Calculated properties

| Compound | Symmetry | System | Method | Remark | Result | observed |
|---|---|---|---|---|---|---|
| tungsten molybdenum silicide (WMoSi4) | Cmmm | (010) slab, 15.8 Å slab | LDA | - | electronic density of states near the Fermi level (within about 0.2 eV) 0.336 states/eV per atom | - |
| cobalt boride (Co2B) | I4/mcm | - | PBEsol | - | electronic density of states near the Fermi level (within about 0.2 eV) 1.063 states/eV per atom; spin polarization around the Fermi energy -49.62 %; maximum local spin moment 0.902 μ_B | ordered moment = 0.8 μB (tetragonal CuAl2-type, for Co) |
| C49-TiSi2 | - | - | PBE | - | electronic density of states near the Fermi level (within about 0.2 eV) 0.265 states/eV per atom | - |
| Hf2CN(110) surface | P4/mmm | 9.1 Å slab | LDA | - | electronic density of states near the Fermi level (within about 0.2 eV) 0.190 states/eV per atom | - |
| lead silicide (PbSi2) | P3m1 | (11-20) slab, 6.3 Å slab | PBE | - | electronic density of states near the Fermi level (within about 0.2 eV) 0.316 states/eV per atom | - |
| tetragonal Mn2As | P4/nmm | (001) surface, 19.0 Å film | PBE | - | electronic density of states near the Fermi level (within about 0.2 eV) 0.893 states/eV per atom; spin polarization around the Fermi energy -41.68 %; maximum local spin moment 3.302 μ_B | - |
| intermetallic PtCuAl4(100) surface | I422 | 9.2 Å slab | MS2 | - | electronic density of states near the Fermi level (within about 0.2 eV) 0.354 states/eV per atom | - |
| intermetallic HfNi | - | (001) film, t ≈ 10 Å, outermost Hf atoms replaced with Ti | PBE | - | electronic density of states near the Fermi level (within about 0.2 eV) 0.966 states/eV per atom | - |
| strontium chromium nitride (Sr3CrN3) | P63/m | (0001) slab, 13.1 Å slab | r²SCAN | doubtful | electronic density of states near the Fermi level (within about 0.2 eV) 0.197 states/eV per atom | - |
| intermetallic BaAl4(100) surface | I4/mmm | 6.9 Å slab | PBE | doubtful | electronic density of states near the Fermi level (within about 0.2 eV) 0.662 states/eV per atom | - |
| strontium lanthanum copper oxide (SrLaCuO4) | I4mm | (100) slab, 7.6 Å slab | LDA | - | electronic density of states near the Fermi level (within about 0.2 eV) 0.258 states/eV per atom | - |
| Pb(001) surface | Fm-3m | 12.3 Å slab | PW91 | doubtful: the k-mesh, or the interpolation on it, may be too coarse | electronic density of states near the Fermi level (within about 0.2 eV) 0.620 states/eV per atom | - |
| intermetallic NiCu5 | C2/m | - | PBEsol | - | electronic density of states near the Fermi level (within about 0.2 eV) 0.445 states/eV per atom | - |
| Co3Ge2 | P-6m2 | (11-20) surface, 3.9 Å film | PBE | - | electronic density of states near the Fermi level (within about 0.2 eV) 1.255 states/eV per atom; spin polarization around the Fermi energy -47.81 %; maximum local spin moment 1.291 μ_B | - |
| intermetallic NiCuAl | F-43m | - | PBE | - | electronic density of states near the Fermi level (within about 0.2 eV) 0.503 states/eV per atom; average Fermi velocity 6.931 10⁵ m/s | - |
| tantalum vanadium carbide (Ta2VC3) | Immm | (001) slab, 9.3 Å slab | PBE | - | electronic density of states near the Fermi level (within about 0.2 eV) 0.542 states/eV per atom | - |
| scandium tantalum boride (ScTaB2) | Pmn21 | (100) slab, 4.7 Å slab | PBE | - | electronic density of states near the Fermi level (within about 0.2 eV) 0.538 states/eV per atom | - |
| intermetallic CuAl2(010) surface | Cmmm | 11.6 Å slab | LDA | - | electronic density of states near the Fermi level (within about 0.2 eV) 0.366 states/eV per atom | - |
| ZrC | - | (001) film, about 9 Å thick, with Ti for the outermost Zr | MS2 | - | electronic density of states near the Fermi level (within about 0.2 eV) 0.136 states/eV per atom | - |
| molybdenum selenide (Mo3Se4) | R-3m | sheet, 2-layer stack | LDA | - | electronic density of states near the Fermi level (within about 0.2 eV) 0.591 states/eV per atom | - |
| nickel silicide (NiSi) | - | (100) film, ca. 10 Å thick | PBEsol | - | electronic density of states near the Fermi level (within about 0.2 eV) 0.427 states/eV per atom | - |
| VOCl | Pmmn | sheet, 1-layer | RPBE | - | electronic density of states near the Fermi level (within about 0.2 eV) 0.766 states/eV per atom; spin polarization around the Fermi energy 100 %; maximum local spin moment 1.511 μ_B | - |
| PtNiGeSi(100) surface | P21 | 9.7 Å slab | PBE | - | electronic density of states near the Fermi level (within about 0.2 eV) 0.464 states/eV per atom | - |
| hafnium titanium nitride (HfTi2N3) | I4/mmm | (110) slab, 8.7 Å slab | AM05 | - | electronic density of states near the Fermi level (within about 0.2 eV) 0.461 states/eV per atom | - |